First-principles data

Crystal	Symmetry	Theory	Bulk modulus [GPa]	expt.
wurtzite beryllium sulfide	-	r2SCAN	97	BeS (F-43m): bulk modulus 105 GPa
Sc2Sb3Te	P4mm	r2SCAN	68	-
Al3Sc3C2O5	P63/mmc	r2SCAN+rVV10	197	-
RhYB2O6	C2/c	r2SCAN	219	-
Ac4Cd3In5	P3m1	PBEsol	53	-
Pt3V	P63/mmc	r2SCAN	255	-
nitryl fluoride	Fmm2	r2SCAN+rVV10	10	-
ZnCdHg2Se4	I-4	r2SCAN+rVV10	57	-
InZr6Mg	Fm-3m	r2SCAN	91	-
Cu6NaKS4	Cm	r2SCAN+rVV10	54	-
Ir6RuTi	Fm-3m	r2SCAN	345	-
Ti6PtPb	F4132	r2SCAN	135	-
NaGeN	P63mc	r2SCAN	78	-
Heusler SnTiFe2	Fm-3m	r2SCAN	132	-
InTl2SbSe4	R-3m	r2SCAN	44	-
Cd3Hg3RbGeAs3S12	R3	r2SCAN+rVV10	26	-
NiSnSe	P213	r2SCAN+rVV10	103	-
Al10NiMgTl2F36	P3m1	r2SCAN	74	-
Ge3Ir2Te3	R-3	r2SCAN+rVV10	109	-
La3Al2O7	I4/mmm	r2SCAN+rVV10	194	-
Zr4Ti5As2	Pbam	LDA	135	-
Y4N3	R-3m	r2SCAN	114	-
AlAcLi2S4	Ama2	r2SCAN	58	-
PtZn4O5	P42/mmc	r2SCAN	160	-